Calculated properties

According to r²SCAN+D4, Ag in Fm-3m (-0.75% biaxial strain in the (110) plane) has a volume of 16.9 Å³/atom. In the lab, unstrained Ag (Fm-3m) shows a volume of 17.06 Å³/atom (diffraction).